Computed values

TiMo2 [P-3m1, no. 164], (10-11) surface plane
functional: r2SCAN+rVV10
E_surf: 3.07 J/m2

Rb2SnTe4 [Pnma, no. 62], temperature: 300
functional: r2SCAN+rVV10
max. principal κL (300 K, BTE, r2SCAN): 0.38 W m⁻¹ K⁻¹
isotope-pure κph at T = 300 K, averaged over directions (BTE, r2SCAN): 0.31 W m⁻¹ K⁻¹
4ph scattering rate Γ_4ph normalised by the total rate for heat-carrying modes at 300 K (BTE with r2SCAN force constants): 14.7 %
phonon mean free path at which the normalized cumulative κL reaches 0.5 (BTE with r2SCAN, T = 300 K): 8.2 nm
lattice thermal conductivity κa at 300 K from r2SCAN BTE calculations: 0.24 W m⁻¹ K⁻¹
κ_lat,b (300 K, BTE, r2SCAN): 0.38 W m⁻¹ K⁻¹

NaGdMnTiO6 [Pc, no. 7]
functional: HSE06, on the structure from r2SCAN
HSE06 electronic dielectric constant: 5.83

KHgSb [P63/mmc, no. 194]
functional: HSE
calculated energy band gap: 0.00 eV
experimental value: band gap 0.2 eV (roughly, an indirect gap, at 10 K, by angle-resolved photoemission, on a single crystal)